First-principles data

Task: estimate the optPBE-vdW result for ScGe2SbTe5 (P3m1, No. 156).
Answer: hole mass (harmonic mean over directions) 0.178 m_e

Q: What does hybrid DFT (HSE06) give for NaFeAs2O6 (R3, No. 146) (remark: not the ground state)?
A: The largest spin moment on one atom is 4.180 μB.

Task: estimate the MACE-MPA-0 (machine-learned potential) result for Ag7AuCd2Sb (Cm, No. 8).
Answer: energy of formation 0.0 eV per atom

Task: estimate the optB86b-vdW result for MnGeS4 (C2/m, No. 12) (remark: doubtful: it includes the strain energy of another functional's geometry).
Answer: energy of formation -0.5 eV per atom

Task: estimate the DFT (PBEsol) result for Mg2Pt5P2 (P4/mmm, No. 123).
Answer: volume 15 Å³ per atom

Task: estimate the DFT (PBEsol) result for BaPbAg2Te2F2 (P4mm).
Answer: calculated band gap 1.2 eV

Task: estimate the DFT (r2SCAN) result for wolframite InNbO4.
Answer: volume 12 Å³ per atom
In the lab, InNbO4 (P2/c) shows a volume of 11.96 Å³/atom (diffraction).

Q: What does DD-RSH-CAM give for cubic perovskite CaSnO3?
A: The calculated band gap is 5.2 eV.
Experimentally, CaSnO3 (orthorhombic perovskite) has a band gap of 4.4 eV.